Computed values

| Compound | Space group | Case | Theory | Remark | Result | experimental value |
|---|---|---|---|---|---|---|
| tetragonal In3AuAs2S2 | #115 | - | TPSSh | doubtful: the run may have ended in a false, metastable or unconverged electronic or spin state | calculated smallest direct gap 0.275 eV | - |
| monoclinic Cu2SiS3 | - | -1.5% biaxial strain in the (001) plane | DFT-HSE06 | - | calculated smallest direct gap 2.487 eV; hole mass (harmonic mean over directions) 0.706 m_e; energy relative to the unstrained cell 4.087 meV/atom; mean in-plane stress, positive in tension -2.478 GPa | unstrained Cu2SiS3 (Cc): band gap = 2.56 eV (powder) |
| rhombohedral InBiSe2Te | #166 | - | HSE06+D3 | - | calculated smallest direct gap 1.211 eV | - |
| C14H14N4O4 | P-1 | +3% biaxial strain in the (100) plane | DD-PBE0 | - | calculated smallest direct gap 5.011 eV | - |
| tetragonal ordered AgIn0.5Ga0.5Se2 | #82 | - | DFT-HSE06 | - | calculated smallest direct gap 2.246 eV | AgIn0.5Ga0.5Se2 (alloy, I-42d): band gap = 1.4 eV (optical transmission edge) |
| cubic ZnNiC6N6 | #225 | - | DFT-r2SCAN | - | calculated smallest direct gap 3.503 eV | - |
| triclinic C14H12O8S4 | #2 | +1% biaxial strain in the (001) plane | r2SCAN+D3(BJ) | - | calculated smallest direct gap 0.982 eV | - |
| rhombohedral ordered WSe1.5Te0.5 | #160 | - | DFT-HSE06 | - | calculated smallest direct gap 1.361 eV; hole mass (harmonic mean over directions) 0.869 m_e | - |